Calculated properties

Calculations on Na2O (sodium oxide) (#62) with PET-OMAD-S (machine-learned potential) yield a compression modulus of 42 GPa. In the lab, Na2O (Fm-3m) shows a bulk modulus of 55.6 GPa (synchrotron powder X-ray diffraction in a diamond anvil cell).
Calculations on Ta4RhNi (I422) with HSE06 yield an elastic stiffness c33 of 425.4 GPa, an elastic stiffness c44 of 93.49 GPa, a Hill-averaged Poisson ratio of 0.358, a polycrystalline P-wave velocity of 4.728 km s⁻¹, a S-wave velocity of the polycrystalline material of 2.222 km s⁻¹ and a θD^el of 294.5 K.
Calculations on Si2GeC3 (#8) (33% unlike-species pairs, Cm ordering) with r²SCAN yield a ΔE relative to the Cm ordered structure (50% unlike pairs) of 6.267 meV per atom.
With r²SCAN+D3(BJ), we obtain for ScICl (#1) (biaxial ε∥ = -0.75%, (001) plane) an average volume per atom of 29.0 Å³/atom.